First-principles data

We ran DFT (PBEsol) on cubic cobalt monogermanide (-3.6% biaxial strain in the (001) plane) and found that its strain energy is 32.64 meV/atom and its average in-plane stress (tensile positive) is -12.48 GPa.
We ran DFT (LDA) on HfS3 (space group P21/m) (+3% uniaxial strain along [100], other dimensions held) and found that its computed lowest direct bandgap is 0.950 eV. In the lab, HfS3 (monoclinic ZrSe3-type, P21/m) shows a smallest direct gap of 2.3 eV (nanostructure, UV-vis-NIR absorption).
We ran CHGNet 0.3.0 (machine-learned potential) on trigonal Ni-Pt-Sn compound Ni7PtSn8 (space group P-3m1) (-2.25% uniaxial strain along [1-100]) and found that its strain energy is 0.546 meV/atom and its uniaxial stress (+ tensile, − compressive) is -0.464 GPa.
We ran BEEF-vdW on Ru3Cu2Co7 (space group P3m1) (on the lattice of Ru3Al2Co7) and found that its magnetic moment is 0.83 μB/atom.
We ran RPA@r²SCAN on hexagonal molybdenum chromium aluminum nitride Mo4CrAlN2 (space group P-6m2) (remark: doubtful: it includes the strain energy of another functional's geometry) and found that its heat of formation is -0.05 eV/atom.
We ran HSEsol on tetragonal Br5 Cl1 Cr1 Cs2 (space group I4mm) (spins alternating (101) planes) and found that its magnetic moment is 0.00 μB/atom.
We ran DFT (PBEsol) on orthorhombic aluminum zirconium oxide Al2ZrO5 (space group Cmcm) and found that its atomic volume is 11.1 Å^3/atom.
When Sc3CoAg2 (space group P4/mmm) is calculated with DFT (PBEsol), the density of states N(E) averaged over approximately EF ± 0.2 eV is 0.830 states/eV per atom, the spin polarisation of the electronic states near the Fermi level is -0.98 %, the highest spin moment of any atom is 0.652 μB, the magneto-crystalline anisotropy energy per atom (positive values indicate an easy axis) is 0.006 meV/atom, the MCA energy density (+ easy axis, − easy plane) is 0.054 MJ/m³ and the mL (most magnetic element) is 0.038 μB.